Calculated properties

Compound & Symmetry & Case & Functional & Remark & Result & experiment \\
\hline
Mg₂CdHgTe₄ & P3m1, #156 & - & SevenNet-0+D3(BJ) (machine-learned potential) & without LO-TO splitting & maximum zone-center phonon frequency (no LO-TO splitting) 255 cm⁻¹ & - \\
rock salt burnt lime & - & (111) plane strained biaxially by -1.6% & PBEsol & - & calculated smallest valence-to-conduction band gap at the same k-point 3.852 eV & unstrained CaO (NaCl type, Fm-3m): smallest direct gap 6.88 eV (single crystal, 2 K, direct gap at X point) \\
L12 LaPb₃ & Pm3̄m, #221 & - & r2SCAN & - & average volume per atom 30.3 Å³ per atom & volume 30.16 Å³/atom (diffraction) \\
Rb4SnP2 & R-3m & - & HSE06 & - & bulk modulus K 10 GPa & - \\
AgInGeSe₄ & I4̄, #82 & [001] axis strained uniaxially by +1.5% & HSE06 & - & average transverse strain -0.536 % & - \\
B₄P₂AsSb & R3m, #160 & - & GFN1-xTB (tight binding) & - & C13 59.09 GPa; C33 336.6 GPa; C44 99.77 GPa; Poisson's ratio (Voigt–Reuss–Hill average) 0.196; Vickers hardness (empirical model) 17.36 GPa; longitudinal sound velocity vl (polycrystalline) 8.051 km/s & - \\
TiRh2Pd & P4/mmm & - & WC & - & average volume per atom 14.0 Å³ per atom & - \\
Ta₂S₅ & C2/m, #12 & - & MACE-MPA-0 (machine-learned potential) & - & frequency of the lowest Γ-point optical mode (negative values denote imaginary frequencies) -66.96 cm⁻¹ & - \\
LiInS & Cmcm, #63 & - & PBEsol & - & average volume per atom 21.9 Å³ per atom & - \\
MgTiPd2 & Fm-3m & - & BEEF-vdW & - & frequency of the lowest Γ-point optical mode (negative values denote imaginary frequencies) 100.3 cm⁻¹ & - \\
Li₃Y₂ScS₃Te₃ & P31m, #157 & - & PBEsol & - & longitudinal sound velocity vl (polycrystalline) 3.937 km/s; isotropic aggregate VS 1.929 km/s; Debye temperature from elastic constants 220.8 K & - \\
MgYCu₂ & Fm3̄m, #225 & at the lattice parameters of MgScCu₂ & LDA & - & electronic density of states near the Fermi level (within about 0.2 eV) 0.724 states/eV per atom; average Fermi velocity 4.781 10⁵ m/s & - \\
Cs₃RbTe₂ & P4̄m2, #115 & - & PET-OMat-S (machine-learned potential) & - & frequency of the lowest Γ-point optical mode (negative values denote imaginary frequencies) 33.79 cm⁻¹ & - \\
ZrPtSi & F-43m & - & HSEsol & - & calculated Eg 1.74 eV & - \\
Ba₂Sc₂O₅ & C2/m, #12 & - & r2SCAN & - & bulk modulus K 87 GPa & - \\
MgSc₂SnN₄ & I4̄2m, #121 & - & HSE06 & - & CBM effective mass 0.34 m_e & - \\
CsNa₂RhCl₆ & R3̄, #148 & - & r2SCAN & without LO-TO splitting & maximum zone-center phonon frequency (no LO-TO splitting) 310 cm⁻¹ & - \\
HfW₂N & P4/nmm, #129 & - & OFR2 & - & enthalpy of formation -0.94 eV/atom & - \\
MgZn₂O₃ & I4̄m2, #119 & (110) plane strained biaxially by -1.5% & r2SCAN & - & strain perpendicular to the (110) plane 2.178 % & - \\
tetragonal zinc(II) fluoride & - & - & HSE06@PBE & - & calculated smallest valence-to-conduction band gap at the same k-point 6.099 eV & band gap 7.0 eV \\
cubic perovskite CsHgF₃ & Pm3̄m, #221 & (111) plane strained biaxially by -2.4% & LDA & - & elastic strain energy 4.373 meV atom⁻¹; average in-plane stress (tensile positive) -1.466 GPa & - \\
Y4GeO8 & C2/m & - & PBEsol & - & frequency of the lowest Γ-point optical mode (negative values denote imaginary frequencies) -189.6 cm⁻¹; average ε∞ 4.153; static refractive index n(0) averaged over directions 2.038 & Y4GeO8 (phase not stated): refractive index 1.887 \\
InGaSb₂Se₂Te₄ & Pm, #6 & - & SevenNet-l3i5 (machine-learned potential) & doubtful: it includes the strain energy of another functional's geometry & enthalpy of formation -0.24 eV/atom & - \\
Nb₄SiC₂Sb & P6̄m2, #187 & - & PBEsol+DMFT & - & largest persistent d-electron local moment in the paramagnet 0.100 μ_B; maximum instantaneous local moment of a d shell 1.704 μ_B; effective mass enhancement 1.071 & - \\
Nowotny–Juza lithium zinc arsenide & - & at p = 6 GPa & PBEsol & - & average volume per atom 15.6 Å³ per atom & - \\
Ga₃AlPAs₃ & R3m, #160 & (112̄0) plane strained biaxially by +1.2% & HSE06 & - & strain perpendicular to the (112̄0) plane -0.602 % & - \\
KCuCl₂ & R3̄m, #166 & (0001) plane strained biaxially by -1% & WC & - & calculated Eg 3.34 eV & - \\
ZrAg₅ & Cmmm, #65 & - & PET-OMat-S (machine-learned potential) & - & G_VRH 24.53 GPa; E_Hill 67.74 GPa; Poisson's ratio (Voigt–Reuss–Hill average) 0.381; longitudinal sound velocity vl (polycrystalline) 3.689 km/s; isotropic aggregate VS 1.619 km/s; Debye temperature from elastic constants 205.2 K & - \\
Mn₃Si₂Al & Cmmm, #65 & at the lattice parameters of Mn₃Ga₂Al & PBEsol & - & net magnetic moment μ 1.00 μ_B/atom & - \\
Ag₃Pt₅ & Amm2, #38 & - & PBEsol & doubtful & electronic density of states near the Fermi level (within about 0.2 eV) 0.791 states/eV per atom & - \\
MgAuF₄ & P2₁/c, #14 & - & r2SCAN & - & frequency of the lowest Γ-point optical mode (negative values denote imaginary frequencies) -135.7 cm⁻¹ & - \\
beta-TiBr3 & P63/mcm & - & optB86b-vdW & - & largest single-site spin moment (m_max) 0.189 μ_B & - \\